r2SCAN run on monoclinic Sr-Pd-In-Sn compound SrPd2InSn in P21/m finished: number of electrons in occupied 4d states per Pd atom = 9.4, centre of gravity of the occupied Pd 4d states with respect to the Fermi energy = -3.18 eV, number of electrons in occupied 5s states per In atom = 1.3, centre of gravity of the occupied In 5s states with respect to the Fermi energy = -5.58 eV, number of electrons in occupied 5p states per In atom = 2.2, centre of gravity of the occupied In 5p states with respect to the Fermi energy = -2.59 eV
r2SCAN+U run on monoclinic cerium vanadium oxide CeVO3 in P21/c finished: band gap pressure coefficient = 0.2 meV/GPa, computed V(dE_g/dV) = -0.04 eV, computed logarithmic volume derivative of the minimum direct bandgap = -0.39 eV, fractional change in magnetic moment per fractional change in volume = 0.24, modulus of hydrostatic compression = 181 GPa
r2SCAN run on rhombohedral Sr-La-Pd compound Sr3LaPd8 in R3m finished: nearest-neighbour Pd–Pd distance = 2.76 Å, nearest-neighbour bond length d(Sr–Pd) = 3.21 Å, nearest-neighbour bond length d(La–Pd) = 3.23 Å
r2SCAN run on orthorhombic YAl2CmO6 in Imm2 finished: M_tot = 7 μB per formula unit, μ0M = 0.79 T
r2SCAN+rVV10 run on Cs2TiCl6 in Fm-3m finished: cell volume per atom = 29.0 Å3/atom [observed: volume 29.64 Å³/atom (diffraction)]
HSE06 run on BiP5O14 in Pnma finished: computed minimum direct band gap = 7.08 eV, computed energy gap including spin-orbit interaction = 5.86 eV, computed minimum direct band gap with spin-orbit coupling = 5.87 eV
r2SCAN+rVV10 run on triclinic C8H12BClN4Se2Zn in P-1 finished: E_f = -0.17 eV per atom
r2SCAN run on tetragonal Cr-Mn compound Cr3Mn in P4/mmm finished: total magnetic moment per atom = 0.21 Bohr magnetons per atom
r2SCAN+rVV10 run on monoclinic iron vanadium sulfide Fe2VS3 in P21/m finished: number of electrons in occupied 3d states per Fe atom = 6.5, occupied Fe 3d band center relative to the valence band maximum = -3.18 eV, number of electrons in occupied 3d states per V atom = 3.9, occupied V 3d band center relative to the valence band maximum = -2.24 eV, number of electrons in occupied 3p states per S atom = 4.7, occupied S 3p band center relative to the valence band maximum = -4.07 eV
r2SCAN+U shifted to the HSE06 gap run on monoclinic AgVO(AsO4) in P21/c finished: photon energy at which the direct absorption coefficient reaches 1 μm⁻¹ = 3.00 eV, computed onset energy in excess of the band gap Eg = 0.08 eV, photon energy at which the direct absorption coefficient reaches 10 μm⁻¹ = 3.64 eV, α at 589 nm (direct transitions only) = 0.00 per μm, maximum theoretical PV efficiency for a 0.5-micrometer-thick absorber (direct absorption only) = 4.6 %
r2SCAN+U+rVV10 run on orthorhombic silver nickel bromide Ag5NiBr8 in Immm finished: E_f = -0.46 eV per atom
r2SCAN shifted to the HSE06 gap run on monoclinic tantalum oxide Ta2O5 in C2/m finished: long-wavelength refractive index = 1.86, high-frequency dielectric constant ε∞ = 3.45, refractive index at 589 nm = 1.90, long-wavelength birefringence = 0.141, birefringence (λ = 589 nm) = 0.150, V-number = 30 [observed: Ta2O5 (phase not stated): refractive index 2.28 (at 400 nm), electronic permittivity 4.84 (from refractive index squared)]